Computed values

GGA-PBE predicts that FeTiAs in P-62m, hexagonal has a volume per atom of 14 Å³ per atom.
PET-OMat-S (machine-learned potential) gives TaV3O8 in Cmmm (remark: without LO-TO splitting) a highest-frequency Γ mode without LO–TO splitting of 817 cm-1.
rev-vdW-DF2 gives MoSeTe in P-6m2, hexagonal ((0001) plane strained biaxially by +2.25%) a volume per atom of 24 Å³ per atom.
GGA-PBEsol predicts that Al2NP in Cm, monoclinic has an E_form of -0.8 eV atom⁻¹.
r²SCAN gives LiBSiS4 in I-4 an E_form of -0.9 eV atom⁻¹.
RPBE predicts that SnAg2Li in Fm-3m, cubic (lattice parameters set to LiPd2Sn values) has a calculated Eg of 0.0 eV.
GGA-PBE gives ZnK4CSe in R3m, rhombohedral ((0001) plane strained biaxially by -2%) a volume per atom of 31 Å³ per atom.
r²SCAN gives Al2CoRu in P4/mmm, tetragonal a density of states N(E) averaged over approximately EF ± 0.2 eV of 0.455 states/eV per atom and a mean Fermi speed of 4.784 10⁵ m/s.
GGA-PBE predicts that WMoO6 in P4/mmm (remark: doubtful: it includes the strain energy of another functional's geometry) has an E_form of -2.0 eV atom⁻¹.
PBE+D3(BJ) gives Hf4S5SeTe2 in P3m1, trigonal (under an applied pressure of 2 GPa) a volume per atom of 22 Å³ per atom.
GGA-PBE predicts that SnO2 in Fd-3m, cubic (lattice parameters set to TiO2 values) has a calculated direct band gap of 3.104 eV. Experiment gives unstrained SnO2 (P42/mnm) a band gap of 3.6 eV (300 K, optical).
PBE+D3 gives BaS in P63/mmc, hexagonal (+1.6% axial strain in the [1-100] direction) a volume per atom of 33 Å³ per atom. Experiment gives unstrained BaS (Fm-3m) a volume of 32.58 Å³/atom (diffraction).
GGA-PBEsol predicts that B3AlP3Sb in Amm2 has a calculated Eg of 0.0 eV.
DFT-LDA gives MgGeZnO3 in P3m1, trigonal a calculated Eg of 0.7 eV.
GFN1-xTB (tight binding) gives 4H-Ge a volume per atom of 24 Å³ per atom. When Ge (Fd-3m) is measured, the volume is 22.64 Å³/atom (298 K, diffraction).
optB88-vdW predicts that cubic Laves phase Ni2Ca (under an applied pressure of 1.5 GPa) has a density of states N(E) averaged over approximately EF ± 0.2 eV of 0.893 states/eV per atom.